First-principles data

ordered PbGeS₁.₅Se₀.₅ (R-3m, #166) / AK13 / calculated band gap 1.01 eV
ordered CrAl₀.₅Ga₀.₅S₃ (Cm, #8) / r2SCAN+rVV10 / hole mass (harmonic mean over directions) 2.678 m_e / highest zone-centre vibration of the computed cell 505.4 cm⁻¹ / largest spin moment on one atom 2.893 μB / energy of mixing from CrAlS3 and CrGaS3 in the Cmc21 structure -0.035 meV/atom
In₂SnS (I-42d, #122), +1.5% uniaxial strain along [110] / r²SCAN / energy relative to the unstrained cell 1.140 meV/atom / uniaxial stress, positive in tension 0.780 GPa
BaPtSeO₆ (P312, #149), on the lattice of BaPtTeO6 / HSE06 / calculated band gap 3.34 eV
In2Ga2S2TeSe (Pm) / PBEsol+D3(BJ) (remark: doubtful: it includes the strain energy of another functional's geometry) / formation energy -0.47 eV/atom
ZrTi2S5Se (Cm), on the lattice of ZrSn2S5Se / r²SCAN / calculated smallest direct gap 0.696 eV
fluorite-type lanthanum dihydride (Fm-3m, #225), +3% biaxial strain in the (110) plane / MS-PBEl / volume 15.8 Å³/atom; vs expt.: unstrained LaH2 (Fm-3m): volume = 15.17 Å³/atom (diffraction)
cubic aluminum antimonide, +0.8% biaxial strain in the (110) plane / r²SCAN / density 4.132 g/cm³ / mean distance to the nearest neighbour 2.683 Å / shortest distance from Sb to its first shell of neighbours 2.683 Å / longest distance from Sb to its first shell of neighbours 2.693 Å / strain normal to the (110) plane -0.465 %; vs expt.: unstrained AlSb (F-43m): density = 4218 kg/m³ (298 K)
FrAgCuPo2 (I-4m2) / PET-MAD-S 1.6 (machine-learned potential) (remark: doubtful: it relaxed to a cell whose proportions differ from the given one's by over 8%) / volume 33.0 Å³/atom
strontium scandate (SrSc₂O₄) (Cmcm, #63) / r²SCAN / mean electronic relative permittivity 4.203 / long-wavelength refractive index (mean over directions) 2.050
Li₂La₄Pd₃Pt₃ (I4/mmm, #139) / HSE06 (remark: doubtful: it includes the strain energy of another functional's geometry) / formation energy -0.89 eV/atom
Li₃SbS₃Te (R3m, #160) / r²SCAN / static dielectric constant 5.0
ordered GaAs₀.₇₅P₀.₂₅ (Cm, #8) / LDA (remark: doubtful: it includes the strain energy of another functional's geometry) / energy of mixing from GaAs and GaP in the P63mc structure 5.960 meV/atom
LaAl₂Si₂ (P-3m1, #164), +2% biaxial strain in the (0001) plane / HISS / calculated band gap 0.00 eV
1T-SiTe2 (P-3m1), on the lattice of AsTe2 / HSE06 (remark: doubtful) / mean Fermi velocity 7.153 10⁵ m/s
Zr2HfIn3 (P4/mmm) / vdW-DF3-opt1 / volume 21.2 Å³/atom
HfAuCu4 (F-43m), +2% biaxial strain in the (001) plane / optB88-vdW / density of states within about 0.2 eV of the Fermi level 0.511 states/eV per atom
Ca3ZnN2O (P4/mmm) / GGA-PBEsol / formation energy -1.44 eV/atom
SrGa₆ (P4/mmm, #123) / r2SCAN+SOC / calculated band gap 0.00 eV
La₄Ag₂O (I4/mmm, #139) / GGA-PBEsol / bulk modulus 65 GPa
Sr₂Cr₃As₂O₂ (I-4m2, #119), -2% biaxial strain in the (001) plane / r²SCAN / strain normal to the (001) plane 2.575 %
ordered RuGe₀.₂Si₀.₈ (P4/mmm, #123) / vdW-DF-cx / calculated band gap 0.00 eV
K₂NaRhI₄Br₂ (C2/m, #12) / r²SCAN / mean distance from the K site to its 9 nearest neighbours 3.786 Å
alpha-germanium monotelluride, -0.5% biaxial strain in the (0001) plane / r²SCAN (remark: doubtful: two programs disagree under PBEsol) / mean lattice thermal conductivity at 300 K 3.639 W/(m K) / lattice thermal conductivity across the c axis at 300 K 4.474 W/(m K) / mean lattice thermal conductivity at 300 K with a single isotope of each element 3.758 W/(m K); vs expt.: GeTe (rhombohedral, R3m): thermal conductivity = 3.37 W/(m K) (polycrystal, 7.8e+20 carriers per cm³, 298 K, lattice part); unstrained GeTe (R3m): thermal conductivity = 8 W/(m K) (300 K)
BaInAs (P3m1, #156) / rSCAN / formation energy -0.88 eV/atom
dititanium nitride (Ti₂N) (P-3m1, #164), on the lattice of Hf2N / HSE06 / calculated band gap 0.00 eV
Sn₆SeTe₅ (C2/m, #12) / GGA-PBEsol / bulk modulus 48 GPa
LiCu₂VSe₃S (Cm, #8) / HLE16 (remark: doubtful) / mean electronic relative permittivity 4.700 / long-wavelength refractive index (mean over directions) 2.168
MoPt (Pmma, #51), +1% uniaxial strain along [001] / LDA (VWN) / density of states within about 0.2 eV of the Fermi level 0.739 states/eV per atom / mean Fermi velocity 3.709 10⁵ m/s
ordered ZrS₂Br₁.₅Cl₀.₅ (P1, #1) / SevenNet-0+D3(BJ) (machine-learned potential) (remark: without LO-TO splitting) / highest zone-center phonon frequency 538 cm-1
trigonal GST-147, +2.4% uniaxial strain along [1-100] / rVV10 / lowest optical phonon at the zone centre (negative if imaginary) -43.44 cm⁻¹
MgPbSn4Se6 (P2/m) / GGA-PBEsol / shear modulus (Hill average) 28.68 GPa / Young's modulus (Hill average) 73.40 GPa / Poisson's ratio (Hill average) 0.280 / longitudinal speed of sound in a polycrystal 3.853 km/s / transverse speed of sound in a polycrystal 2.131 km/s / elastic Debye temperature 239.0 K